Calculated properties

compound	space group	case	method	remark	calculated band gap [eV]	lab value
tetragonal FeRu	P4/mmm	(110) facet, film thickness 5.4 Å	GGA-PBE	doubtful	0.0	-
MgGeN2	P3m1	-	GGA-PBEsol	-	0.2	MgGeN2 (Pna21): band gap 4.28 eV (film, optical transmittance)
wurtzite CdSe	P63mc	-	GGA-PBE	-	0.5	band gap 1.8 eV (0 K)
CrCS	Pmn21	(100) surface, 4.3 Å film	DFT-LDA	doubtful: the cell's symmetry or starting geometry may have kept it from a lower structure	0.4	-
rhombohedral TiWCP	R3m	(11-20) facet, film thickness 9.4 Å	rVV10	-	0.0	-
Ga5AlP6	Cm	-	GGA-PBE	-	1.3	-
MgCd2ZnS4	P3m1	(11-20) surface, 6.0 Å film	GGA-PBEsol	-	2.4	-
α-NaS	P-62m	(10-10) surface, 11.0 Å film	PBE0@PBE	-	2.2	-
beta-Li2SO4	P21/c	(100) surface, 8.1 Å film	GGA-PBE	-	5.8	-
beta-hafnium nitride iodide	-	free-standing 2D crystal, 2 layers thick	LDA (VWN)	-	0.8	-
aluminum nitride (AlN)	-	(10-10) facet, film thickness 5.4 Å	GGA-PBE	-	2.5	bulk AlN (wurtzite, P63mc): band gap 6.2 eV (298 K)
orthorhombic copper disulfide (CuS2)	Pnnm	-	GGA-PBE	-	0.0	CuS2 (Pa-3): band gap 0 eV (a metal, no gap)
rhombohedral lanthanum scandate (LaScO3)	R-3c	-	GGA-PBE	-	4.0	LaScO3 (Pnma): band gap 6.0 eV (onset of optical conductivity)
orthorhombic WMo	Imma	(010) facet, film thickness 4.4 Å	GGA-PBEsol	-	0.0	-
AlB3N4	-	free-standing 2D crystal	TPSS	-	4.3	-
tetragonal AlBSb2	P-4m2	-	PBE+D2	-	0.0	-